Simulation summary

hybrid DFT (HSE06) gives a substitutional N impurity at the O site (5-fold site) in monoclinic NbO6ScSr2 (C2/m) (site fraction 1/24) (remark: doubtful) a computed widest gap near the Fermi level of 2.038 eV. hybrid DFT (HSE06) predicts that a substitutional Ag impurity at the Cd site in rhombohedral cadmium metastannate (R32) (site fraction 1/6) has a computed widest gap near the Fermi level of 0.740 eV, a computed gap between filled and empty levels of 0.000 eV, a net spin moment of the cell of 1.002 μB and a largest spin moment on one atom of 0.396 μB. Measurements on undoped CdSnO3 (Pnma) find an optical gap of 3.0 eV (at an unstated temperature). hybrid DFT (HSE06) gives triclinic LiC2HO2 (P-1) a computed widest gap near the Fermi level of 4.592 eV and a computed gap between filled and empty levels of 4.592 eV. MS2 gives a neutral missing O atom in trigonal O6OsSr2 (P-3) (27-atom simulation cell) a computed widest gap near the Fermi level of 0.996 eV and a computed gap between filled and empty levels of 0.044 eV. hybrid DFT (HSE06) predicts that SnPtO4 (I41md) has a computed widest gap near the Fermi level of 2.675 eV and a computed gap between filled and empty levels of 2.675 eV. HSE12s gives Ba substituting for Sr in SrY2O4 (Cmcm) (1 in 4) a computed widest gap near the Fermi level of 4.881 eV and a computed gap between filled and empty levels of 4.881 eV. As measured, undoped SrY2O4 (Pnma) has a band gap of 6.1 eV (vacuum-ultraviolet reflectance). hybrid DFT (HSE06) gives a substitutional I impurity at the Se site (next to 3 Cu and 1 Hf) in triclinic Cu2HfSe2Te (P-1) (site fraction 1/8) a computed widest gap near the Fermi level of 0.689 eV and a computed gap between filled and empty levels of 0.000 eV. DFT-PBEsol predicts that a substitutional Mo impurity at the W site in tetragonal Al2O6W (P4_2/mnm) (site fraction 1/4) has a computed widest gap near the Fermi level of 1.234 eV and a computed gap between filled and empty levels of 1.234 eV. hybrid DFT (HSE06) predicts that a substitutional P impurity at the C site (site 4 of 8) in trigonal C4Si3Ti (P3m1) (with 12.5% phosphorus) (remark: doubtful: the moment doesn't fit the electron count, so bands are partly filled on this k-mesh) has a computed widest gap near the Fermi level of 0.831 eV, a computed gap between filled and empty levels of 0.000 eV, a net spin moment of the cell of 0.625 μB and a largest spin moment on one atom of 0.186 μB. hybrid DFT (HSE06) predicts that a neutral missing Se atom (site 7 of 7) in trigonal Cd4SSe7Zn4 (P3m1) (48-atom simulation cell) has a computed widest gap near the Fermi level of 1.741 eV and a computed gap between filled and empty levels of 1.741 eV. hybrid DFT (HSE06) gives a substitutional As impurity at the S site in orthorhombic Cu2GeS2Te (Imm2) (site fraction 1/10) a computed widest gap near the Fermi level of 0.784 eV and a computed gap between filled and empty levels of 0.000 eV. hybrid DFT (HSE06) gives a neutral missing S atom (next to 1 Cd, 2 Hg and 1 Zn) in monoclinic CdHgS4Zn2 (Pm) (32-atom simulation cell) a computed widest gap near the Fermi level of 2.459 eV and a computed gap between filled and empty levels of 2.459 eV. DFT-PBEsol predicts that a substitutional Y impurity at the Sc site in pyrochlore Mn2O7Sc2 (site fraction 1/8) has a computed widest gap near the Fermi level of 1.125 eV and a computed gap between filled and empty levels of 1.125 eV. hybrid DFT (HSE06) gives Se substituting for N (site 1 of 4) in Sr2TaN3 (C2/c) (1 in 12) a computed widest gap near the Fermi level of 2.175 eV, a computed gap between filled and empty levels of 0.591 eV, a net spin moment of the cell of 1 μB and a largest spin moment on one atom of 0.126 μB. hybrid DFT (HSE06) gives monoclinic AlAs2Ga3Sb2 (Pm) a computed widest gap near the Fermi level of 0.412 eV and a computed gap between filled and empty levels of 0.412 eV. hybrid DFT (HSE06) predicts that Pb substituting for Al (site 3 of 7) in Al7P2AsSb4 (R3m) (1 in 28) (remark: doubtful) has a computed widest gap near the Fermi level of 0.208 eV, a net spin moment of the cell of 0.500 μB and a largest spin moment on one atom of 0.109 μB.